Calculated properties

PBE+D3 run on Mg3Zn5S4Se4 (Pm), +0.75% uniaxial strain along [010] finished: mean electron effective mass = 0.16 m_e
WC run on titanium mononitride (TiN), +1.8% shear strain between [110] and [001] finished: density of states within about 0.2 eV of the Fermi level = 0.405 states/eV per atom, mean Fermi velocity = 7.249 10⁵ m/s, energy relative to the unstrained cell = 1.512 meV/atom, shear stress = 2.930 GPa
r2SCAN+rVV10 run on epsilon-molybdic oxide, +1.6% uniaxial strain along [010] finished: lowest optical phonon at the zone centre (negative if imaginary) = 101.3 cm⁻¹
r2SCAN+D3(BJ) run on TaPI (P-6m2), +4.5% shear strain between [11-20] and [1-100] finished: density of states within about 0.4 eV of the Fermi level = 0.538 states/eV per atom, energy relative to the unstrained cell = 6.863 meV/atom, shear stress = 2.042 GPa
PET-OMat-S+D3(BJ) (machine-learned potential) run on W3MoS4Se4 (Pmm2), +1% biaxial strain in the (010) plane finished: volume = 19.0 Å³/atom
GFN1-xTB (tight binding) run on GaB3N3P (Pmm2), at 4 GPa finished: mean electron effective mass = 0.59 m_e
HSE06 run on AlN (Fm-3m) finished: calculated smallest direct gap = 7.366 eV; vs measured: AlN (F-43m): smallest direct gap = 5.93 eV (film, spectroscopic ellipsometry)
PBEsol run on Ru5NiGe3Si3 (Imm2) finished: density of states within about 0.4 eV of the Fermi level = 0.427 states/eV per atom